Relaxed structures from a DFT study of interstitial Ar in As2Se3 (P21/c)

They can include metastable forms and reference structures, such as a clean host or a free molecule. Learned potentials proposed many of the starting structures, and made any amorphous part.

A periodic cell (ArAs24Se36, charge +2), relaxed in HSE06:
61
Lattice="0 9.9959 0 0.1042 0 12.0943 12.9675 0 0.0064" pbc="T T T"
As 8.091 6.714 0.128
As 12.179 6.824 0.118
Se 4.53 8.734 1.207
Se 8.64 8.755 1.221
Se 12.891 8.805 1.21
Se 10.554 1.992 1.436
Se 1.241 4.255 1.366
Se 6.398 1.886 1.505
Ar 2.297 1.153 1.565
Se 6.592 5.825 1.825
Se 10.716 5.896 1.817
Se 2.605 6.073 1.881
As 6.064 7.902 2.889
As 10.182 7.959 2.898
As 1.465 8.066 2.87
As 4.985 2.885 3.2
As 9.235 2.896 3.205
As 0.076 2.559 3.576
Se 4.43 0.791 4.227
Se 8.703 0.844 4.272
Se 0.232 6.861 4.522
Se 4.608 6.942 4.568
Se 8.841 6.891 4.614
Se 12.712 0.45 4.653
Se 1.892 3.514 4.845
Se 11.108 3.556 4.792
Se 6.51 3.721 4.841
As 2.832 1.546 5.874
As 7.142 1.705 5.942
As 1.618 8.09 6.157
As 10.208 8.124 6.204
As 5.983 8.155 6.169
As 11.256 1.566 6.253
Se 2.211 6.063 7.232
Se 6.561 6.103 7.236
Se 10.926 6.108 7.242
Se 4.3 2.809 7.326
Se 8.555 2.943 7.501
Se 12.747 2.834 7.672
Se 4.37 9.018 7.762
Se 0.107 9 7.853
Se 8.719 8.956 7.914
As 3.869 6.9 8.765
As 8.118 6.851 8.899
As 12.435 6.951 8.915
As 7.152 1.892 9.213
As 2.994 1.971 9.187
As 11.52 1.964 9.565
Se 2.91 4.201 10.051
Se 10.569 4.064 10.243
Se 6.599 3.986 10.255
Se 2.562 7.874 10.584
Se 6.756 7.9 10.628
Se 11.008 8.042 10.57
Se 4.565 1.061 10.789
Se 8.636 1.095 10.926
As 0.748 4.226 11.083
Se 0.347 1.874 11.159
As 5.114 3.065 11.952
As 9.153 3.169 11.979
As 4.161 6.809 12.022

A periodic cell (ArAs24Se36, charge +1, net moment 1 μB), relaxed in HSE06:
61
Lattice="0 9.9959 0 0.1042 0 12.0943 12.9675 0 0.0064" pbc="T T T"
As 3.862 6.593 0.235
As 12.497 6.712 0.24
As 8.054 6.725 0.293
Ar 11.007 0.653 1.197
Se 0.477 8.663 1.199
Se 4.446 8.664 1.262
Se 8.452 8.806 1.329
Se 10.363 3.516 1.42
Se 1.985 1.932 1.455
Se 6.312 2.134 1.459
Se 2.387 5.734 1.962
Se 6.566 5.833 1.992
Se 10.983 6.204 2.099
As 1.867 7.847 2.97
As 5.962 7.936 2.99
As 10.074 8.267 3.012
As 0.617 2.957 3.187
As 4.796 2.99 3.167
As 8.929 3.49 3.461
Se 8.647 1.17 4.024
Se 4.282 0.847 4.118
Se 12.896 0.893 4.196
Se 0.32 7.005 4.64
Se 4.607 6.911 4.728
Se 8.884 7.129 4.746
Se 2.134 3.694 4.891
Se 10.793 3.92 4.917
Se 6.232 3.756 4.956
As 7.052 1.683 5.81
As 11.365 1.787 5.837
As 2.798 1.625 5.873
As 1.728 8.14 6.273
As 5.994 8.154 6.301
As 10.342 8.285 6.353
Se 2.286 6.082 7.321
Se 6.761 6.13 7.303
Se 10.976 6.215 7.327
Se 4.224 2.777 7.48
Se 8.396 2.832 7.489
Se 12.83 2.875 7.454
Se 4.48 8.895 8.025
Se 0.207 9.011 7.961
Se 8.821 9.029 8.081
As 3.903 6.769 8.966
As 8.271 6.888 9.01
As 12.581 6.919 8.977
As 2.811 1.799 9.213
As 7.049 1.822 9.245
As 11.465 1.92 9.211
Se 6.258 3.945 10.043
Se 10.925 4.097 10.076
Se 2.287 3.94 10.177
Se 2.548 7.757 10.72
Se 6.801 7.823 10.707
Se 11.228 7.909 10.746
Se 0.164 1.144 10.767
Se 4.333 1.055 10.942
Se 8.665 1.381 11
As 9.048 3.669 11.537
As 0.774 3.146 11.889
As 4.912 3.153 11.904

A periodic cell (ArAs24Se36), relaxed in HSE06:
61
Lattice="0 9.9959 0 0.1042 0 12.0943 12.9675 0 0.0064" pbc="T T T"
As 8.11 6.77 0.245
As 12.257 6.823 0.276
As 3.866 6.371 0.478
Se 4.398 8.587 1.204
Se 8.674 8.861 1.232
Se 6.355 2.042 1.442
Se 1.863 2.111 1.421
Se 10.578 2.2 1.427
Se 12.785 8.826 1.43
Se 2.064 5.91 2.035
Se 10.738 5.989 1.973
Se 6.744 5.935 2.062
As 5.976 8.043 2.931
As 1.532 8.064 2.949
As 10.198 8.117 2.957
As 4.89 3.013 3.115
As 0.527 3.089 3.182
As 9.197 3.154 3.182
Se 4.308 0.893 4.072
Se 8.657 1.027 4.144
Se 12.89 0.987 4.181
Se 4.607 7.031 4.666
Se 0.2 7.083 4.714
Se 8.81 7.117 4.692
Se 2.172 3.745 4.819
Se 6.377 3.793 4.835
Se 10.798 3.878 4.831
As 2.778 1.66 5.782
As 7.137 1.783 5.865
As 11.384 1.834 5.892
As 1.675 8.153 6.344
As 5.958 8.188 6.333
As 10.225 8.316 6.274
Se 6.784 6.142 7.235
Se 2.18 6.015 7.271
Se 10.903 6.265 7.28
Se 4.227 2.764 7.407
Se 8.528 3.065 7.399
Se 12.801 2.974 7.513
Se 0.168 9.062 8.005
Se 8.726 9.08 8.019
Se 4.381 8.721 8.098
As 3.973 6.451 8.823
As 8.221 6.941 8.993
As 12.422 6.999 8.992
As 3.068 1.548 9.13
As 7.179 2.014 9.14
As 11.227 2.152 9.17
Se 2.367 3.628 10.078
Se 6.567 4.095 10.173
Se 10.676 4.257 10.19
Se 4.824 1.06 10.742
Se 2.497 6.744 10.707
Se 6.72 7.813 10.703
Se 11.037 8.024 10.71
Se 8.696 1.275 10.873
Se 12.568 1.324 10.949
Ar 2.129 9.659 11.361
As 5.073 3.132 11.844
As 0.701 3.264 11.797
As 9.235 3.346 11.92

A periodic cell (ArAs24Se36, charge -1, net moment 1 μB), relaxed in HSE06:
61
Lattice="0 9.9959 0 0.1042 0 12.0943 12.9675 0 0.0064" pbc="T T T"
As 12.365 6.572 0.103
As 3.737 6.815 0.071
As 8.119 6.845 0.093
Se 4.476 8.841 1.096
Se 0.265 8.451 1.217
Se 8.809 8.86 1.157
Se 1.669 1.905 1.37
Se 10.528 2.087 1.491
Se 6.276 2.213 1.473
Se 1.763 5.069 1.725
Se 10.766 5.883 1.807
Se 6.606 6.029 1.803
As 1.659 7.132 2.743
As 10.366 8.03 2.805
As 6.028 8.143 2.776
As 0.432 3.005 3.164
As 9.14 3.151 3.191
As 5.005 3.242 3.265
Ar 2.284 9.83 3.483
Se 12.511 0.911 4.246
Se 8.538 1.079 4.247
Se 4.8 1.168 4.407
Se 8.925 7.149 4.55
Se 0.144 6.752 4.64
Se 4.693 7.163 4.554
Se 2.107 3.637 4.8
Se 10.67 3.957 4.849
Se 6.603 4.093 4.868
As 2.945 1.714 5.917
As 11.18 1.882 5.925
As 7.122 2.052 5.983
As 1.566 8.06 6.128
As 10.38 8.248 6.177
As 6.066 8.343 6.176
Se 2.359 6.111 7.22
Se 6.732 6.319 7.23
Se 10.888 6.185 7.255
Se 12.737 2.921 7.503
Se 4.102 3.025 7.571
Se 8.515 3.239 7.634
Se 4.454 9.114 7.805
Se 0.132 8.966 7.85
Se 8.899 9.168 7.874
As 3.907 7.01 8.839
As 12.496 6.897 8.899
As 8.277 7.094 8.903
As 11.322 1.946 9.198
As 7.081 2.132 9.239
As 2.734 1.953 9.272
Se 2.078 4.026 10.249
Se 10.795 4.051 10.236
Se 6.409 4.192 10.269
Se 2.499 7.972 10.537
Se 11.165 7.927 10.632
Se 6.858 8.084 10.593
Se 12.87 1.102 10.834
Se 4.343 1.243 10.918
Se 8.569 1.286 10.927
As 0.475 3.167 11.881
As 4.908 3.312 11.958
As 9.278 3.306 11.967

A periodic cell (ArAs24Se36, charge -2), relaxed in HSE06:
61
Lattice="0 9.9959 0 0.1042 0 12.0943 12.9675 0 0.0064" pbc="T T T"
As 12.315 6.535 0.091
As 8.107 6.862 0.122
As 3.689 7.111 0.227
Se 0.285 8.427 1.115
Se 4.776 9.102 1.097
Se 8.821 8.851 1.212
Se 1.617 1.792 1.401
Se 10.53 2.086 1.482
Se 6.293 2.304 1.453
Se 1.72 4.885 1.573
Se 10.778 5.857 1.844
Se 6.593 6.059 1.843
As 2.068 7.086 2.12
As 10.422 8.004 2.833
As 6.122 8.183 2.842
As 0.396 2.965 3.17
As 9.166 3.164 3.197
As 5.025 3.329 3.25
Ar 2.295 9.637 3.508
Se 8.549 1.087 4.236
Se 12.548 0.861 4.295
Se 4.74 1.235 4.335
Se 4.676 7.209 4.541
Se 8.993 7.122 4.571
Se 12.968 6.941 4.735
Se 2.055 3.693 4.781
Se 10.716 3.942 4.849
Se 6.64 4.103 4.871
As 2.913 1.762 5.872
As 11.193 1.861 5.938
As 7.112 2.038 5.962
As 1.389 8.124 6.169
As 10.534 8.128 6.181
As 6.048 8.344 6.202
Se 2.266 6.19 7.298
Se 6.678 6.327 7.269
Se 10.784 6.097 7.375
Se 12.754 2.882 7.517
Se 4.093 3.022 7.547
Se 8.517 3.204 7.615
Se 4.458 9.136 7.841
Se 8.914 9.136 7.839
Se 12.934 8.98 7.99
As 3.858 7.05 8.877
As 8.266 7.11 8.916
As 12.393 6.887 8.977
As 2.744 1.903 9.233
As 11.336 1.889 9.195
As 7.092 2.1 9.229
Se 10.824 4.014 10.222
Se 6.426 4.178 10.235
Se 2.079 3.95 10.254
Se 2.469 8.086 10.572
Se 6.865 8.128 10.638
Se 11.024 7.881 10.704
Se 12.883 1.012 10.804
Se 4.381 1.229 10.873
Se 8.574 1.272 10.934
As 0.478 3.083 11.877
As 4.888 3.323 11.909
As 9.29 3.304 11.947

A periodic cell (ArAs24Se36, charge +2), relaxed in DD-RSH-CAM:
61
Lattice="0 9.9959 0 0.1042 0 12.0943 12.9675 0 0.0064" pbc="T T T"
As 8.092 6.716 0.13
As 12.181 6.828 0.119
Se 4.527 8.734 1.208
Se 8.639 8.757 1.224
Se 12.89 8.808 1.212
Se 10.556 1.992 1.435
Se 1.247 4.255 1.372
Se 6.395 1.884 1.503
Ar 2.298 1.151 1.561
Se 6.592 5.828 1.824
Se 10.717 5.899 1.817
Se 2.603 6.074 1.881
As 6.061 7.903 2.889
As 10.181 7.961 2.899
As 1.464 8.067 2.871
As 4.986 2.887 3.198
As 9.236 2.897 3.203
As 0.078 2.557 3.574
Se 4.428 0.794 4.223
Se 8.704 0.847 4.273
Se 0.234 6.86 4.523
Se 4.609 6.94 4.568
Se 8.842 6.89 4.614
Se 12.714 0.449 4.653
Se 1.892 3.516 4.844
Se 11.11 3.558 4.789
Se 6.508 3.722 4.84
As 2.831 1.548 5.873
As 7.141 1.706 5.941
As 11.257 1.567 6.249
As 1.619 8.089 6.158
As 10.207 8.123 6.206
As 5.982 8.153 6.17
Se 2.211 6.062 7.233
Se 6.56 6.101 7.237
Se 10.927 6.107 7.243
Se 4.298 2.81 7.325
Se 8.554 2.943 7.501
Se 12.745 2.835 7.67
Se 4.368 9.016 7.762
Se 0.108 8.999 7.853
Se 8.718 8.954 7.915
As 3.866 6.899 8.766
As 8.115 6.851 8.899
As 12.435 6.951 8.915
As 7.153 1.891 9.214
As 2.993 1.972 9.187
As 11.524 1.964 9.565
Se 2.91 4.2 10.053
Se 10.57 4.062 10.243
Se 6.6 3.985 10.255
Se 2.56 7.874 10.584
Se 6.758 7.901 10.63
Se 11.01 8.043 10.57
Se 4.564 1.06 10.788
Se 8.637 1.092 10.925
As 0.749 4.226 11.089
Se 0.349 1.874 11.161
As 5.113 3.064 11.949
As 9.154 3.166 11.978
As 4.157 6.809 12.023

A periodic cell (ArAs24Se36, charge +1, net moment 1 μB), relaxed in DD-RSH-CAM:
61
Lattice="0 9.9959 0 0.1042 0 12.0943 12.9675 0 0.0064" pbc="T T T"
As 3.863 6.596 0.237
As 12.495 6.717 0.242
As 8.057 6.728 0.295
Ar 11.01 0.645 1.191
Se 0.478 8.667 1.2
Se 4.446 8.666 1.264
Se 8.453 8.809 1.331
Se 10.366 3.509 1.418
Se 1.983 1.931 1.454
Se 6.311 2.134 1.458
Se 2.388 5.736 1.963
Se 6.569 5.836 1.992
Se 10.98 6.21 2.099
As 1.865 7.848 2.97
As 5.962 7.937 2.99
As 10.074 8.269 3.014
As 0.617 2.958 3.186
As 4.797 2.991 3.166
As 8.931 3.49 3.457
Se 8.646 1.172 4.025
Se 4.281 0.849 4.118
Se 12.893 0.895 4.193
Se 0.32 7.005 4.64
Se 4.609 6.91 4.727
Se 8.887 7.128 4.747
Se 2.133 3.695 4.89
Se 10.793 3.922 4.915
Se 6.232 3.758 4.954
As 7.051 1.686 5.808
As 11.363 1.789 5.834
As 2.796 1.626 5.872
As 1.728 8.138 6.274
As 5.994 8.152 6.302
As 10.343 8.283 6.355
Se 2.286 6.081 7.322
Se 6.762 6.129 7.305
Se 10.975 6.213 7.329
Se 4.222 2.776 7.48
Se 8.394 2.832 7.488
Se 12.827 2.876 7.452
Se 4.48 8.893 8.025
Se 0.207 9.009 7.961
Se 8.822 9.028 8.082
As 3.901 6.769 8.968
As 8.271 6.887 9.011
As 12.58 6.919 8.978
As 2.81 1.798 9.214
As 7.051 1.821 9.245
As 11.464 1.919 9.21
Se 6.259 3.943 10.043
Se 10.923 4.096 10.075
Se 2.287 3.938 10.177
Se 2.549 7.758 10.722
Se 6.803 7.823 10.709
Se 11.228 7.912 10.746
Se 0.162 1.144 10.767
Se 4.334 1.053 10.941
Se 8.665 1.379 10.999
As 9.05 3.665 11.541
As 0.773 3.145 11.888
As 4.912 3.151 11.902

A periodic cell (ArAs24Se36), relaxed in DD-RSH-CAM:
61
Lattice="0 9.9959 0 0.1042 0 12.0943 12.9675 0 0.0064" pbc="T T T"
As 8.11 6.773 0.247
As 12.258 6.824 0.276
As 3.865 6.375 0.477
Se 4.397 8.588 1.205
Se 8.674 8.864 1.233
Se 6.353 2.04 1.44
Se 1.863 2.109 1.421
Se 10.577 2.199 1.425
Se 12.788 8.827 1.43
Se 2.065 5.911 2.035
Se 10.738 5.992 1.973
Se 6.744 5.938 2.063
As 5.974 8.045 2.931
As 1.531 8.064 2.951
As 10.199 8.118 2.957
As 4.891 3.014 3.114
As 0.528 3.089 3.181
As 9.2 3.154 3.18
Se 4.307 0.895 4.072
Se 8.657 1.03 4.144
Se 12.89 0.988 4.181
Se 4.609 7.03 4.666
Se 0.202 7.081 4.715
Se 8.812 7.118 4.692
Se 2.172 3.747 4.817
Se 6.377 3.795 4.834
Se 10.799 3.879 4.829
As 2.776 1.662 5.781
As 7.137 1.785 5.864
As 11.384 1.836 5.891
As 1.677 8.151 6.346
As 5.959 8.185 6.334
As 10.225 8.315 6.275
Se 6.784 6.14 7.237
Se 2.18 6.014 7.272
Se 10.903 6.264 7.281
Se 4.224 2.764 7.407
Se 8.527 3.066 7.4
Se 12.8 2.975 7.513
Se 0.17 9.06 8.006
Se 8.726 9.078 8.019
Se 4.381 8.719 8.096
As 3.97 6.451 8.826
As 8.22 6.94 8.994
As 12.421 6.999 8.992
As 3.068 1.548 9.128
As 7.179 2.013 9.141
As 11.23 2.15 9.17
Se 2.366 3.627 10.078
Se 6.565 4.093 10.173
Se 10.676 4.254 10.188
Se 4.823 1.059 10.741
Se 2.495 6.747 10.708
Se 6.72 7.814 10.704
Se 11.039 8.026 10.71
Se 8.697 1.274 10.871
Se 12.57 1.322 10.947
Ar 2.13 9.66 11.365
As 5.071 3.129 11.844
As 0.703 3.26 11.796
As 9.235 3.344 11.918

A periodic cell (ArAs24Se36, charge -1, net moment 1 μB), relaxed in DD-RSH-CAM with forces of up to 0.10 eV/Å left:
61
Lattice="0 9.9959 0 0.1042 0 12.0943 12.9675 0 0.0064" pbc="T T T"
As 12.365 6.574 0.104
As 3.736 6.819 0.073
As 8.119 6.848 0.094
Se 4.475 8.844 1.099
Se 0.267 8.452 1.218
Se 8.808 8.861 1.159
Se 1.67 1.905 1.37
Se 10.525 2.086 1.492
Se 6.275 2.212 1.472
Se 1.764 5.07 1.725
Se 10.766 5.886 1.806
Se 6.606 6.032 1.803
As 1.659 7.132 2.743
As 10.364 8.031 2.806
As 6.026 8.144 2.777
As 0.435 3.007 3.163
As 9.141 3.152 3.192
As 5.006 3.243 3.263
Ar 2.285 9.829 3.483
Se 12.515 0.914 4.246
Se 8.537 1.08 4.247
Se 4.798 1.17 4.406
Se 0.146 6.75 4.64
Se 8.926 7.148 4.551
Se 4.693 7.163 4.554
Se 2.106 3.638 4.801
Se 10.673 3.956 4.846
Se 6.603 4.094 4.866
As 2.945 1.715 5.918
As 11.182 1.882 5.923
As 7.119 2.053 5.98
As 1.567 8.058 6.13
As 10.38 8.246 6.179
As 6.065 8.341 6.177
Se 2.36 6.11 7.221
Se 6.731 6.318 7.232
Se 10.887 6.183 7.257
Se 12.737 2.921 7.503
Se 4.1 3.025 7.572
Se 8.512 3.239 7.631
Se 0.132 8.964 7.849
Se 4.453 9.113 7.804
Se 8.9 9.167 7.875
As 3.906 7.01 8.841
As 12.495 6.897 8.899
As 8.276 7.094 8.903
As 11.325 1.945 9.197
As 7.082 2.132 9.238
As 2.735 1.952 9.272
Se 2.077 4.024 10.249
Se 10.795 4.049 10.236
Se 6.407 4.19 10.268
Se 2.499 7.972 10.538
Se 11.167 7.929 10.632
Se 6.859 8.085 10.593
Se 12.872 1.101 10.833
Se 4.343 1.242 10.918
Se 8.57 1.285 10.925
As 0.476 3.165 11.881
As 4.908 3.309 11.957
As 9.278 3.303 11.966

A periodic cell (ArAs24Se36, charge -2), relaxed in DD-RSH-CAM:
61
Lattice="0 9.9959 0 0.1042 0 12.0943 12.9675 0 0.0064" pbc="T T T"
As 12.315 6.537 0.093
As 8.107 6.864 0.123
As 3.69 7.113 0.227
Se 0.285 8.427 1.118
Se 4.774 9.104 1.099
Se 8.82 8.851 1.214
Se 1.616 1.793 1.403
Se 10.527 2.086 1.483
Se 6.291 2.303 1.453
Se 1.717 4.885 1.573
Se 10.777 5.859 1.844
Se 6.594 6.061 1.844
As 2.066 7.085 2.123
As 10.42 8.005 2.835
As 6.12 8.184 2.842
As 0.398 2.966 3.17
As 9.166 3.165 3.198
As 5.026 3.33 3.249
Ar 2.296 9.637 3.509
Se 8.548 1.089 4.237
Se 12.552 0.863 4.295
Se 4.737 1.237 4.334
Se 4.676 7.21 4.54
Se 8.993 7.12 4.572
Se 12.97 6.939 4.734
Se 2.055 3.694 4.782
Se 10.717 3.942 4.848
Se 6.641 4.104 4.869
As 2.913 1.764 5.872
As 11.196 1.862 5.935
As 7.108 2.039 5.959
As 1.391 8.121 6.168
As 10.533 8.127 6.182
As 6.048 8.343 6.202
Se 2.266 6.189 7.298
Se 6.678 6.326 7.27
Se 10.783 6.097 7.375
Se 12.754 2.883 7.516
Se 4.091 3.023 7.548
Se 8.515 3.204 7.613
Se 4.458 9.135 7.84
Se 8.914 9.134 7.84
Se 12.935 8.976 7.988
As 3.857 7.051 8.877
As 8.265 7.11 8.917
As 12.392 6.886 8.978
As 2.745 1.902 9.234
As 11.339 1.888 9.195
As 7.093 2.099 9.228
Se 10.824 4.011 10.222
Se 6.425 4.176 10.233
Se 2.079 3.948 10.254
Se 2.47 8.086 10.573
Se 6.866 8.13 10.639
Se 11.026 7.883 10.705
Se 12.886 1.012 10.803
Se 4.383 1.227 10.873
Se 8.574 1.271 10.932
As 0.48 3.081 11.876
As 4.889 3.321 11.907
As 9.29 3.302 11.946
